Computed values

Formula, Space group, Case, Functional, Remark, Result, measured
HfV, R-3m, -, PBE, -, cell volume per atom 18 Å^3/atom, -
AsIn₅P₄, "R3m, #160", -, PET-MAD-S 1.6 (machine-learned potential), -, θD^el 269.1 K, -
LaO, "Fm3̄m, #225", with the lattice vectors of NdO, PET-OMat-S (machine-learned potential), without LO-TO splitting, highest Γ-point phonon frequency 348 cm^-1, -
C₂CdMnO₆, "R3̄, #148", -, r²SCAN+rVV10, -, net spin moment 0.5 μB/atom, -
Ge₂SSeSn₂Te₂, "Pm, #6", biaxially strained by +1.5% in the (001) plane, r²SCAN+rVV10, -, cell volume per atom 28 Å^3/atom, -
Cl₆CsMg₂Rb, "P6̄m2, #187", biaxially strained by -3% in the (0001) plane, PBE, -, length of lattice vector a 7.116 Å; lattice parameter c 6.274 Å; density 2.895 g/cm^3; mean distance to the closest neighbouring atom 2.719 Å; shortest Cl–neighbor distance in the first coordination shell 2.508 Å; longest Cl bond length in the first coordination shell 2.510 Å, -
theta-Al₂O₃, -, -, rigid-ion Morse (force field), -, cell volume per atom 9 Å^3/atom, volume 9.37 Å³/atom (diffraction)
NbO₂, "I4₁/amd, #141", at 6 GPa, rSCAN, doubtful: it includes the strain energy of another functional's geometry, enthalpy referenced to the fluorite-type polymorph -126.8 meV/atom, -
Ga₅In₂P₂Sb₅, "Cm, #8", -, PET-OMAD-S (machine-learned potential), -, lowest Γ-point phonon frequency excluding acoustic modes (imaginary reported as negative) 31.87 cm^-1, -
Au₂GeInLa₂, "P3m1, #156", -, rSCAN, -, cell volume per atom 25 Å^3/atom, -
Al₂BiLuO₆, "R3, #146", biaxially strained by +1.2% in the (0001) plane, PBEsol, -, hole effective mass (harmonic mean over directions) 1.552 m₀, -
TiIrSi2, Pmmm, -, r2SCAN, -, heat of formation -0.5 eV per atom, -
SiSn, "Pmma, #51", -, SevenNet-l3i5 (machine-learned potential), -, bulk elastic modulus 59 GPa, -
Al₂As₅Ga₃, "I4̄m2, #119", -, PET-OMAD-S (machine-learned potential), -, cell volume per atom 23 Å^3/atom, -
zinc-blende GaN, "F4̄3m, #216", -1.5% strain applied along the [111] axis, HSE06@PBE, -, calculated direct band gap 2.747 eV, "unstrained GaN (zincblende, F-43m): band gap 3.3 eV (0 K, direct)"
GaAlP2, Cm, -, PBE, -, shortest Al–neighbor distance in the first coordination shell 2.380 Å; longest Al bond length in the first coordination shell 2.382 Å, -
MnZn₃, "Pm3̄m, #221", -, PBEsol, not the ground state, elastic stiffness c12 77.54 GPa; elastic stiffness c44 80.81 GPa; maximum local spin moment 2.629 μB; νH 0.257; isotropic aggregate VP 4.782 km/s; polycrystalline shear wave velocity 2.736 km/s, "MnZn3 (α): ordered moment 2.5 μB (for Mn, neutron diffraction)"
MoNbS₄, "P3̄m1, #164", biaxially strained by -0.8% in the (0001) plane, optB88-vdW, "doubtful: the average over energy may be far from the value at the Fermi level itself, and can even change the other way", DOS within ~0.4 eV of EF 0.354 states/eV per atom, -
TeTl, "I4/mcm, #140", -, PBE, doubtful, DOS within ~0.4 eV of EF 0.253 states/eV per atom, -
Fe₂HfO₆Pb, "R32, #155", -, r2SCAN, -, net spin moment 1.0 μB/atom, -
GaInSe₂Te, "R3m, #160", -, PBE+D3(BJ), -, cell volume per atom 24 Å^3/atom, -
rock-salt CV, "Fm3̄m, #225", -, PBE, without LO-TO splitting, highest Γ-point phonon frequency 548 cm^-1, -
hcp Al, P63/mmc, -0.5% biaxial strain in the (0001) plane, PET-OMat-S (machine-learned potential), -, E_strained − E_unstrained 0.375 meV/atom; mean in-plane normal stress in the tension-positive convention -0.716 GPa, -
Mo₃Se₈W, "P6̄m2, #187", applied [0001]–[112̄0] shear of +4.5%, r²SCAN+D3(BJ), -, calculated direct band gap 1.376 eV, -
Hf2CN, P4/mmm, -2.4% biaxial strain in the (001) plane, PBEsol, -, DOS within ~0.2 eV of EF 0.214 states/eV per atom; mean Fermi velocity ⟨vF⟩ 9.146 10⁵ m/s; E_strained − E_unstrained 31.19 meV/atom; mean in-plane normal stress in the tension-positive convention -18.73 GPa, -
GeIn₂Na₂S₆, "Cc, #9", +1.6% strain applied along the [001] axis, PBEsol, -, length of lattice vector a 12.01 Å; b-axis lattice constant 7.879 Å; lattice parameter c 12.47 Å; density 3.219 g/cm^3; mean distance to the closest neighbouring atom 2.408 Å; shortest Ge–neighbor distance in the first coordination shell 2.218 Å, "GeIn2Na2S6 (Cc): a = 12.165, b = 7.821, c = 12.236 Å (single crystal, 293 K, single-crystal X-ray diffraction, on the paper's own axes); unstrained GeIn2Na2S6 (monoclinic, Cc): density 3.255 g/cm³ (from X-ray cell)"
Ag6BiSbSe6, R3, -, HSE06@PBE, -, calculated band-gap energy 1.4 eV, -
Cu₅NiSn₂, "Pm, #6", -0.8% strain applied along the [001] axis, PET-OMat-S (machine-learned potential), -, E_strained − E_unstrained 0.336 meV/atom; uniaxial tensile stress (negative in compression) -1.008 GPa, -
PtZn3Se3Te, P4/mmm, -, RPBE, -, cell volume per atom 21 Å^3/atom, -
GeHfO₄, "I4₁md, #109", -, PBEsol+U, -, hole effective mass (harmonic mean over directions) 1.759 m₀, -
β-tin Si, I41/amd, +1.2% uniaxial strain along [110], PET-OMAD-S (machine-learned potential), without LO-TO splitting, highest Γ-point phonon frequency 335 cm^-1, "unstrained Si (diamond, Fd-3m): highest zone-centre phonon 15.56 THz (Raman spectroscopy)"
ScAlN2, P4/mmm, "+3% biaxial strain in the (100) plane, other dimensions held", PET-MAD-S 1.6+D3(BJ) (machine-learned potential), -, E_strained − E_unstrained 29.60 meV/atom; mean in-plane normal stress in the tension-positive convention 15.09 GPa, -